- Ba2Cd(BO3)2 (R-3m): r2SCAN cell volume per atom 13.6 Å^3/atom
- NbSiSe4Br4 (P1), spin-restricted: r²SCAN+rVV10 density 4.15 g/cm^3, cohesive energy (E_coh) 3.56 eV per atom
- Fe2Na7O2Cl9 (Immm): r²SCAN+U+rVV10 E_f -1.83 eV per atom
- FeOCl-type titanium(III) oxide chloride (Pmmn): HSE06 E_f -2.62 eV per atom; vs lab value: formation enthalpy -180 kcal/mol (298 K)
- CaSO4 (anhydrous calcium sulfate) (Cmce): r2SCAN cell volume per atom 12.5 Å^3/atom; vs lab value: CaSO4 (Cmcm): volume 12.76 Å³/atom (diffraction)
- VCuO2 (C2/c): r²SCAN+U E_f -1.80 eV per atom
- Li5AsTe (R-3m): r²SCAN+rVV10 cell volume per atom 18.7 Å^3/atom
- Ni3TeO6 (trinickel tellurate) (R3): r²SCAN+U maximum magnetic moment on an individual atom 1.70 Bohr magnetons, magnetization 0.00 T, min(E_non-FM) − EFM -11 meV per magnetic atom; vs lab value: ordered moment 2.03 μB (for Ni, neutron powder diffraction)
- Ag2HgP2 (C2/m): r²SCAN+rVV10 cell volume per atom 20.9 Å^3/atom
- BiBO3 (bismuth orthoborate) (R3m): r²SCAN+rVV10, harmonic lowest zone-center optical phonon frequency from r2SCAN (imaginary modes shown as negative) 121 cm-1, maximum Γ-point phonon frequency ω_max (r²SCAN, no non-analytic term correction) 1221 cm-1, ω_min at cell-doubling q-points (r2SCAN, negative if imaginary) -97 cm-1, r²SCAN minimum phonon frequency (negative if imaginary, otherwise set to 0) -97 cm-1, max. phonon freq. (r2SCAN) 1366 cm-1
- calcium-ferrite-type Co2CaO4: r²SCAN+U calculated Eg^dir 2.16 eV
- YMnB (P4/nmm): r²SCAN+rVV10 calculated band-gap energy 0.00 eV
- K2PdO2 (Immm): DD-r²SCANH with spin-orbit coupling calculated band-gap energy 4.33 eV
- SrSiN2 (P212121): r2SCAN calculated Eg^dir 3.76 eV; vs lab value: SrSiN2 (P21/c): optical gap 4.2 eV (roughly, at an unstated temperature)
- GaI2Br (P21/c): HSE06 calculated Eg^dir 3.43 eV
- BeLu2O4 (Fddd): r2SCAN calculated band-gap energy 3.82 eV
- K2TiF6 (Fm-3m): PBE0 calculated band-gap energy 8.20 eV
- MnVCs2H6 (Fm-3m): r2SCAN cell volume per atom 14.6 Å^3/atom
- CrB-type niobium monoboride: r2SCAN shear modulus of elasticity 210.1 GPa, Young's modulus E 502 GPa
- KBiF6 (potassium hexafluorobismuthate(V)) (R-3): HSE06 E_f -2.25 eV per atom
- elpasolite InNaK2F6: HSE06 calculated band-gap energy 7.73 eV
- VCl2·H2O (Cmcm): r²SCAN+rVV10 calculated band-gap energy 2.64 eV
- Bi2CdRa2 (Ibam): r²SCAN+rVV10 bulk elastic modulus 30 GPa
- NiKF4 (R-3): r²SCAN+U maximum magnetic moment on an individual atom 1.02 Bohr magnetons, magnetization 0.14 T, min(E_non-FM) − EFM 4 meV per magnetic atom